C16H18O6 (P-1): calculated and measured properties

### Volume
| source | value | notes |
|---|---|---|
| r2SCAN+rVV10 | 8.58 Å³/atom | calculated |
| expt. | 9.42 Å³/atom | 299 K, diffraction |